Simulation summary

Calculations on Au2 In1 La4 Rh1 [R-3m] (at a pressure of 1.5 GPa) with DFT-r2SCAN yield a V/N of 26.1 Å3/atom. Calculations on Ag1 Ge1 In1 S4 [I-4] with WC (remark: doubtful) yield a hole conductivity effective mass (directional harmonic mean) of 0.453 m_e. With DFT-r2SCAN, we obtain for Cd4 S1 Sn2 Te5 [P3m1] an E_f of -0.39 eV atom⁻¹. Calculations on B6 Mg1 Ti2 [P6/mmm] with GAM yield a V/N of 8.3 Å3/atom. Calculations on Cd1 Mg2 Se4 Sn1 [Pmm2] with MACE-MPA-0 (machine-learned potential) yield a Voigt–Reuss–Hill shear modulus of 27.46 GPa, a Young's modulus (Voigt–Reuss–Hill average) of 70.68 GPa, a Poisson's ratio (Hill) of 0.287, a longitudinal wave speed cL in a polycrystal of 4.183 km/s, a transverse wave speed cT in a polycrystalline solid of 2.286 km/s and a Debye temperature from elastic constants of 264.9 K. Calculations on Au1 F1 Pb1 Te1 [P4/nmm] with SevenNet-l3i5 (machine-learned potential) yield an E_f of -0.92 eV atom⁻¹. Calculations on C6H12N3OP [R3m] (at a pressure of 4 GPa) with HSE12s yield a calculated direct band gap of 5.826 eV and a hole conductivity effective mass (directional harmonic mean) of 1.786 m_e. Calculations on Zr3Te2 [I4/mmm] (-3% biaxial strain in the (001) plane) with r2SCAN+D3(BJ) yield a density of states within about 0.2 eV of the Fermi energy of 0.460 states/eV per atom, a strain energy per atom of 31.41 meV per atom and a mean in-plane stress (negative in compression) of -6.780 GPa. Calculations on C4H4O2 [P-1] (at a pressure of 4 GPa) with optB88-vdW yield a conduction-band effective mass of 2.60 m_e. With rVV10, we obtain for C2 N2 Te1 [Cmce] a calculated electronic band gap of 2.82 eV. With GW (G₀W₀@r2SCAN), we obtain for Ga7 In1 Se5 Te3 [P3m1] ((0001) in-plane biaxial strain of +3%, no out-of-plane cell relaxation) a calculated direct band gap of 0.910 eV. With PBEsol+DMFT, we obtain for T′-La2CuO4 [I4/mmm] (+5.4% shear strain between [001] and [110]) a max. long-lived d moment (PM state) of 0.149 μB, a largest equal-time local magnetic moment of any d shell of 0.724 μB and an effective mass enhancement of 1.436. With DFT-PBEsol, we obtain for Li8SF6 [R-3] a V/N of 10.5 Å3/atom. Calculations on In2 Mg3 N8 P2 Zn1 [P1] with PET-OMat-S (machine-learned potential) yield a Voigt–Reuss–Hill shear modulus of 79.67 GPa, a Young's modulus (Voigt–Reuss–Hill average) of 201.3 GPa, a Poisson's ratio (Hill) of 0.264, a longitudinal wave speed cL in a polycrystal of 7.315 km/s, a transverse wave speed cT in a polycrystalline solid of 4.146 km/s and a Debye temperature from elastic constants of 597.3 K. With DFT-PBEsol, we obtain for Au1 Ir3 Y4 [P4/mmm] (at a pressure of 1.5 GPa) (remark: doubtful) a density of states within about 0.2 eV of the Fermi energy of 0.434 states/eV per atom. Calculations on H8 Si1 [I-4m2] (at a pressure of 1 GPa) with rev-vdW-DF2 (remark: doubtful: two programs disagree under rev-vdW-DF2) yield a V/N of 10.1 Å3/atom. Calculations on ScGe3O6H3 [R3m] with MACE-MPA-0 (machine-learned potential) yield an E_f of -1.52 eV atom⁻¹. Calculations on Ba1 Cl1 O6 Rh1 [P312] with MACE-MPA-0 (machine-learned potential) yield an E_f of -0.77 eV atom⁻¹. Calculations on Al1 Cu1 Si1 Te4 [I-4] ((001) in-plane biaxial strain of -3%, no out-of-plane cell relaxation) with M06-HF yield a calculated direct band gap of 6.727 eV. Calculations on Cr1 Pt1 [Pmma] with PET-OMat-S (machine-learned potential) (remark: not the ground state) yield a V/N of 13.5 Å3/atom. Calculations on alpha-silver aluminate with SCAN yield a V/N of 10.9 Å3/atom. As measured, AgAlO2 (P63/mmc) has a volume of 11.09 Å³/atom (diffraction). Calculations on BaAl2Mn2O8 [P-3] with PBEsol+U yield a calculated electronic band gap of 0.70 eV. With DFT-r2SCAN, we obtain for Ag1 Au2 Cs1 Se2 [C2/c] (remark: doubtful) a conduction-band effective mass of 0.41 m_e. With HSE03, we obtain for niobium diphosphide [C2/m] (biaxially strained by +3% in the (001) plane) a V/N of 16.4 Å3/atom.